With LAK, we obtain for RhCo2Ir2Al5 (P4/mmm) (on the lattice of RhCo2Ni2Al5) a net magnetic moment of 0.1 μB/atom.

Calculations on Co3Pt2 (P-3m1) (+0.75% biaxial strain in the (0001) plane) with PBEsol+SOC yield a net magnetic moment of 1.1 μB/atom.

With r2SCAN, we obtain for TaCo2 (Fd-3m) (-1.5% uniaxial strain along [111]) a net magnetic moment of 1.0 μB/atom.

Calculations on MnIn (P4/mmm) with TPSS yield a net magnetic moment of 1.6 μB/atom.

As measured, unstrained CuCr2S4 (spinel, Fd-3m) has a saturation moment per atom of 0.657 μB (4.5 K). With optB88-vdW, we obtain for CuCr2S4 (I41/amd) (+1% biaxial strain in the (001) plane) a net magnetic moment of 0.7 μB/atom.

In the lab, MnSi0.5Ge0.5 (alloy, B20 cubic chiral, P213) shows a saturation moment per atom of 0.5 μB (high-field magnetization). With HSEsol, we obtain for Mn2SiGe (P21) a net magnetic moment of 1.2 μB/atom.

With PBEsol, we obtain for MnPd2Ni (P4/mmm) (remark: not the ground state) a net magnetic moment of 1.3 μB/atom.

With LDA, we obtain for Fe2PdNi5 (Pmmm) a net magnetic moment of 1.2 μB/atom.

With r2SCAN, we obtain for La2NiGaO6 (C2/m) (spins alternating (001) planes) a net magnetic moment of 0.0 μB/atom.

Calculations on Ru2Pt (P-3m1) (at 20 GPa) with vdW-DF-C09 yield a net magnetic moment of 0.3 μB/atom.

Calculations on TiFe2In (P4/mmm) (spins up-up-down-down) with PBEsol yield a net magnetic moment of 0.0 μB/atom.

Calculations on Mn2Al3Ga3 (P2/m) with r2SCAN yield a net magnetic moment of 0.5 μB/atom.